Calculated properties

Compound & Space group & System & experimental value & Method & Remark & Result \\
\hline
BaYAu2 & P4/mmm & on the lattice of BaCaAu2 & - & MS-B86bl & doubtful & density of states within about 0.2 eV of the Fermi energy 0.741 states/eV per atom; avg. Fermi velocity v$_F$ 4.899 10⁵ m/s \\
D019 Mn$_3$Ge & - & biaxially strained by +1.2% in the (11$\bar{2}$0) plane & unstrained Mn3Ge (phase not stated): band gap 0 eV (a metal, no gap) & r²SCAN+rVV10 & - & computed band-gap energy 0.00 eV \\
rhombohedral pentacopper silicide & R32 & - & - & HSE06 & - & enthalpy of formation -0.05 eV atom⁻¹ \\
orthorhombic GeSiO$_4$ & Cmmm & biaxially strained by +1.6% in the (010) plane & - & r²SCAN & - & cell volume per atom 8.8 Å3/atom \\
Ti4N2AsSb & P-6m2 & - & - & HSE03 & - & computed band-gap energy 0.00 eV \\
orthorhombic Si$_4$C$_3$Ge & Pmm2 & - & - & PET-MAD-S 1.6 (machine-learned potential) & - & frequency of the lowest Γ-point optical mode (negative values denote imaginary frequencies) 164.1 cm-1 \\
orthorhombic ZrTa$_2$C (zirconium tantalum carbide) & Cmmm & +2% (001) biaxial strain, out-of-plane dimension fixed & - & r²SCAN & - & frequency of the lowest Γ-point optical mode (negative values denote imaginary frequencies) 110.4 cm-1 \\
orthorhombic intermetallic BaAgSn & Imm2 & - & - & rev-vdW-DF2 & - & cell volume per atom 30.9 Å3/atom \\
tetragonal intermetallic ScTaGa & P4/nmm & - & - & r²SCAN & - & unit-cell edge length a 3.930 Å; c-axis lattice parameter 7.518 Å; crystal density 8.456 g/cm3; mean nearest-neighbour (NN) spacing 2.807 Å \\
monoclinic Cu$_2$Tl$_2$STe$_3$ & C2 & - & - & MACE-MPA-0 (machine-learned potential) & - & cell volume per atom 29.7 Å3/atom \\
Al2BP2As & P3m1 & +1% biaxial strain in the (0001) plane & - & PET-MAD-S 1.6+D3(BJ) (machine-learned potential) & - & E(ε) − E(0) 2.304 meV per atom; average in-plane normal stress (+ tensile, − compressive) 1.998 GPa \\
CoAgSn4 & P4/mmm & - & - & PBEsol & - & density of states within about 0.2 eV of the Fermi energy 0.554 states/eV per atom; direction-averaged ω$_p$ 5.076 eV; intraband plasma energy for polarisation parallel to the basal plane 5.060 eV; free-carrier plasma energy in the c direction 5.108 eV; ρ$_{0λ}$ averaged over transport directions 13.31 10⁻¹⁶ Ω m²; (ρλ)_ab 14.16 10⁻¹⁶ Ω m² \\
MgAl2O4 & Cmcm & +1% uniaxial strain along [001] & - & PBEsol & - & E(ε) − E(0) 0.920 meV per atom; applied uniaxial stress (σ > 0 for tension) 3.406 GPa \\
cubic intermetallic Ir$_7$In & Fm$\bar{3}$m & - & - & PBEsol & - & compression modulus 335 GPa \\
Rb2AuBr & P4/mmm & - & - & BEEF-vdW & - & enthalpy of formation -1.18 eV atom⁻¹ \\
TaV$_2$ Laves phase & Fd$\bar{3}$m & biaxially strained by +0.8% in the (111) plane & unstrained TaV2 (Fd-3m): volume 15.29 Å³/atom (diffraction) & PBEsol & - & cell volume per atom 14.7 Å3/atom \\
cubic intermetallic ZrRuNiMg & F$\bar{4}$3m & same cell size and shape as ZrRuNiIn & - & BEEF-vdW & - & density of states within about 0.2 eV of the Fermi energy 0.399 states/eV per atom; avg. Fermi velocity v$_F$ 3.167 10⁵ m/s \\
rhombohedral Pb$_2$Sn$_2$SeTe$_3$ & R$\bar{3}$m & - & - & PBEsol & - & enthalpy of formation -0.36 eV atom⁻¹ \\
tetragonal intermetallic Mn$_3$Pt & P4mm & - & - & MACE-MPA-0 (machine-learned potential) & not the ground state; doubtful & enthalpy of formation -0.20 eV atom⁻¹ \\
tetragonal intermetallic NiCo$_2$Ga$_3$ & P4/mmm & - & - & r²SCAN & - & density of states within about 0.2 eV of the Fermi energy 0.453 states/eV per atom; Voigt–Reuss–Hill shear modulus 71.67 GPa; VRH-averaged elastic modulus E 191.2 GPa; C11 282.7 GPa; C12 126.2 GPa; C13 176.1 GPa \\
K2AgRhH6 & P-3m1 & - & - & PBEsol & - & orientationally averaged electronic relative permittivity ε$_r$,∞ 3.789; zero-frequency electronic refractive index (directional average) 1.946 \\
tetragonal Li$_2$InAlSe$_4$ (lithium indium aluminum selenide) & I$\bar{4}$ & - & - & EV93 & - & effective mass of electrons 0.37 m_0 \\
RhCu3Al4 & P4/mmm & - & - & PBEsol & - & density of states within about 0.2 eV of the Fermi energy 0.332 states/eV per atom; Voigt–Reuss–Hill shear modulus 52.91 GPa; VRH-averaged elastic modulus E 141.8 GPa; C11 179.0 GPa; C12 120.7 GPa; C13 136.4 GPa \\
orthorhombic Cs$_3$TaS$_2$Se$_2$ & Fmm2 & biaxially strained by +1% in the (001) plane & - & HSE06 & - & cell volume per atom 40.7 Å3/atom \\